With optB86b-vdW, we obtain for HfO2 (space group P4/nmm, #129) a density ρ of 11.37 g cm⁻³ and a decomposition energy (negative if stable) of 202 meV per atom. Experimentally, HfO2 (phase not stated) has a density of 10.2 g/cm³.
Calculations on alpha-CsPbBr3 with r²SCAN+rVV10 yield an atomic volume of 40.7 Å^3/atom. Experiment gives it a volume of 40.45 Å³/atom (diffraction).